Crystal & Space group & System & measured & Method & Result \\
\hline
boron nitride & P-6m2, no. 187 & - & BN (cubic, F-43m): Poisson's ratio 0.12 (polycrystal, 298 K) & rev-vdW-DF2 & elastic stiffness coefficient c33 36.00 GPa; elastic stiffness coefficient c44 6.09 GPa; Poisson's ratio (Voigt–Reuss–Hill average) 0.219 \\
Ba2AsCl & R-3m, no. 166 & - & - & PBEsol & elastic stiffness coefficient c33 32.82 GPa; elastic stiffness coefficient c44 18.80 GPa; Poisson's ratio (Voigt–Reuss–Hill average) 0.260; polycrystalline longitudinal elastic wave velocity vl 3.312 km s⁻¹; isotropic aggregate VS 1.888 km s⁻¹; θD^el 190.8 K \\
Cd2ZnS3 & P3m1 & - & - & PBEsol & elastic stiffness coefficient c33 115.5 GPa; elastic stiffness coefficient c44 17.70 GPa; Poisson's ratio (Voigt–Reuss–Hill average) 0.357; polycrystalline longitudinal elastic wave velocity vl 4.456 km s⁻¹; isotropic aggregate VS 2.103 km s⁻¹; θD^el 248.2 K \\
AlBP2 & P3m1, no. 156 & - & - & PBEsol & elastic stiffness coefficient c33 303.3 GPa; elastic stiffness coefficient c44 54.93 GPa; Poisson's ratio (Voigt–Reuss–Hill average) 0.228; empirically estimated Vickers hardness 10.88 GPa; polycrystalline longitudinal elastic wave velocity vl 8.821 km s⁻¹; isotropic aggregate VS 5.237 km s⁻¹ \\
BGaP2 & P-4m2 & - & - & PBEsol & elastic stiffness coefficient c33 228.1 GPa; elastic stiffness coefficient c44 100.5 GPa; Poisson's ratio (Voigt–Reuss–Hill average) 0.211; empirically estimated Vickers hardness 12.67 GPa; polycrystalline longitudinal elastic wave velocity vl 7.739 km s⁻¹; isotropic aggregate VS 4.684 km s⁻¹ \\
Sc2Ge & P63/mmc, no. 194 & - & - & PBEsol & elastic stiffness coefficient c33 154.8 GPa; elastic stiffness coefficient c44 55.77 GPa; polarization-averaged intraband plasma energy 3.557 eV; basal-plane Drude plasma energy ħω_p 2.558 eV; c-axis Drude plasma frequency 4.987 eV; bulk resistivity × MFP, directional mean 10.54 10⁻¹⁶ Ω m² \\
Y2InN3 & P-3m1, no. 164 & - & - & optB88-vdW & elastic stiffness coefficient c33 293.3 GPa; elastic stiffness coefficient c44 72.17 GPa; Poisson's ratio (Voigt–Reuss–Hill average) 0.264; polycrystalline longitudinal elastic wave velocity vl 6.475 km s⁻¹; isotropic aggregate VS 3.668 km s⁻¹; θD^el 501.2 K \\
NaAlSi & P4/nmm, no. 129 & - & Debye temperature 385 K (tetragonal anti-PbFCl type, calorimetric, low-temperature heat capacity) & PBEsol & elastic stiffness coefficient c33 67.01 GPa; elastic stiffness coefficient c44 23.67 GPa; Poisson's ratio (Voigt–Reuss–Hill average) 0.293; polycrystalline longitudinal elastic wave velocity vl 5.767 km s⁻¹; isotropic aggregate VS 3.122 km s⁻¹; θD^el 379.2 K \\
TaWN & P4/nmm, no. 129 & - & - & PBEsol & elastic stiffness coefficient c33 578.7 GPa; elastic stiffness coefficient c44 156.9 GPa; Poisson's ratio (Voigt–Reuss–Hill average) 0.268; polycrystalline longitudinal elastic wave velocity vl 5.915 km s⁻¹; isotropic aggregate VS 3.330 km s⁻¹; θD^el 478.0 K \\
chalcopyrite CdSiAs2 & I-42d & - & - & PBEsol & elastic stiffness coefficient c33 86.60 GPa; elastic stiffness coefficient c44 43.84 GPa; Poisson's ratio (Voigt–Reuss–Hill average) 0.293; polycrystalline longitudinal elastic wave velocity vl 4.662 km s⁻¹; isotropic aggregate VS 2.523 km s⁻¹; θD^el 291.4 K \\
Zn2STe & R3m, no. 160 & - & - & PBEsol & elastic stiffness coefficient c33 116.1 GPa; elastic stiffness coefficient c44 23.35 GPa; Poisson's ratio (Voigt–Reuss–Hill average) 0.304; polycrystalline longitudinal elastic wave velocity vl 4.351 km s⁻¹; isotropic aggregate VS 2.310 km s⁻¹; θD^el 268.6 K \\
PbMgSe2 & R-3m, no. 166 & - & - & PBEsol & elastic stiffness coefficient c33 96.76 GPa; elastic stiffness coefficient c44 39.91 GPa; Poisson's ratio (Voigt–Reuss–Hill average) 0.279; polycrystalline longitudinal elastic wave velocity vl 3.882 km s⁻¹; isotropic aggregate VS 2.150 km s⁻¹; θD^el 246.0 K \\
PtS & P42/mmc & - & - & PBEsol & elastic stiffness coefficient c33 329.1 GPa; elastic stiffness coefficient c44 28.49 GPa; Poisson's ratio (Voigt–Reuss–Hill average) 0.395; polycrystalline longitudinal elastic wave velocity vl 4.346 km s⁻¹; isotropic aggregate VS 1.811 km s⁻¹; θD^el 231.6 K \\
NbTaRuC & P-6m2 & - & - & PBEsol & elastic stiffness coefficient c33 493.2 GPa; elastic stiffness coefficient c44 67.91 GPa; Poisson's ratio (Voigt–Reuss–Hill average) 0.336; polycrystalline longitudinal elastic wave velocity vl 5.802 km s⁻¹; isotropic aggregate VS 2.881 km s⁻¹; θD^el 404.1 K \\
InBN2 & P-4m2 & -1% biaxial strain in the (001) plane & - & PBEsol & elastic stiffness coefficient c33 454.5 GPa; elastic stiffness coefficient c44 119.3 GPa; strain energy 2.470 meV per atom; ⟨σ∥⟩ (tension positive) -3.782 GPa; Poisson's ratio (Voigt–Reuss–Hill average) 0.285; polycrystalline longitudinal elastic wave velocity vl 7.680 km s⁻¹ \\
2H-tin disulfide & - & (0001) in-plane biaxial strain of +1% & unstrained SnS2 (2H (also labelled 1T), trigonal berndtite, P-3m1): C33 39 GPa (single crystal, 295 K, rho*v_L^2 from time-domain Brillouin scattering velocity) & PBE+D3(BJ) & elastic stiffness coefficient c33 28.76 GPa; elastic stiffness coefficient c44 12.09 GPa; strain energy 1.911 meV per atom; ⟨σ∥⟩ (tension positive) 1.381 GPa; Poisson's ratio (Voigt–Reuss–Hill average) 0.228 \\
ScAu4 & I4/m, no. 87 & - & - & PBEsol & elastic stiffness coefficient c33 201.0 GPa; elastic stiffness coefficient c44 74.05 GPa; Poisson's ratio (Voigt–Reuss–Hill average) 0.355; polycrystalline longitudinal elastic wave velocity vl 3.736 km s⁻¹; isotropic aggregate VS 1.773 km s⁻¹; θD^el 230.0 K \\
BeZnSeTe & R3m, no. 160 & - & - & PBEsol & elastic stiffness coefficient c33 127.5 GPa; elastic stiffness coefficient c44 29.99 GPa; Poisson's ratio (Voigt–Reuss–Hill average) 0.270; polycrystalline longitudinal elastic wave velocity vl 4.556 km s⁻¹; isotropic aggregate VS 2.557 km s⁻¹; θD^el 301.7 K \\
wulfenite (lead molybdate) & I41/a, no. 88 & - & C33 92 GPa (wulfenite, 298 K), C44 26.7 GPa (experiment of Coquin 1971), Poisson's ratio 0.35, longitudinal speed of sound 3.75 km/s, transverse speed of sound 1.876 km/s (298 K, Hill average from single-crystal elastic constants, ultrasonic pulse) & PBEsol & elastic stiffness coefficient c33 96.32 GPa; elastic stiffness coefficient c44 25.97 GPa; ω_max(Γ) of the simulation cell 860.3 cm-1; Poisson's ratio (Voigt–Reuss–Hill average) 0.341; polycrystalline longitudinal elastic wave velocity vl 3.994 km s⁻¹; isotropic aggregate VS 1.962 km s⁻¹ \\
heazlewoodite-type trinickel diselenide & - & - & - & PBEsol & elastic stiffness coefficient c33 204.2 GPa; elastic stiffness coefficient c44 52.17 GPa; Poisson's ratio (Voigt–Reuss–Hill average) 0.312; polycrystalline longitudinal elastic wave velocity vl 5.066 km s⁻¹; isotropic aggregate VS 2.646 km s⁻¹; θD^el 361.1 K \\
Li5Zr2 & R-3m, no. 166 & - & - & PBEsol & elastic stiffness coefficient c33 51.15 GPa; elastic stiffness coefficient c44 12.19 GPa; Poisson's ratio (Voigt–Reuss–Hill average) 0.284; polycrystalline longitudinal elastic wave velocity vl 4.056 km s⁻¹; isotropic aggregate VS 2.226 km s⁻¹; θD^el 276.0 K \\
TiZr2NbN4 & P-6m2, no. 187 & - & - & r2SCAN & elastic stiffness coefficient c33 583.6 GPa; elastic stiffness coefficient c44 104.1 GPa; Poisson's ratio (Voigt–Reuss–Hill average) 0.274; polycrystalline longitudinal elastic wave velocity vl 8.177 km s⁻¹; isotropic aggregate VS 4.561 km s⁻¹; θD^el 679.0 K \\
aluminum nitride & - & at 20 gigapascals & AlN (P63mc) at ambient pressure: C33 389 GPa, Poisson's ratio 0.25 (ceramic, 298 K), longitudinal speed of sound 10.4 km/s, transverse speed of sound 6280 m/s (ceramic), Debye temperature 967 K (from elastic constants, from the measured elastic constants of Gerlich); AlN (wurtzite, P63mc) at ambient pressure: C44 125 GPa (298 K) & LDA & elastic stiffness coefficient c33 417.7 GPa; elastic stiffness coefficient c44 118.5 GPa; Poisson's ratio (Voigt–Reuss–Hill average) 0.314; polycrystalline longitudinal elastic wave velocity vl 11.16 km s⁻¹; isotropic aggregate VS 5.815 km s⁻¹; θD^el 916.1 K \\
MoGeSi & P4/nmm, no. 129 & - & - & PBEsol & elastic stiffness coefficient c33 419.5 GPa; elastic stiffness coefficient c44 180.3 GPa; polarization-averaged intraband plasma energy 2.312 eV; basal-plane Drude plasma energy ħω_p 2.143 eV; c-axis Drude plasma frequency 2.618 eV; bulk resistivity × MFP, directional mean 52.89 10⁻¹⁶ Ω m² \\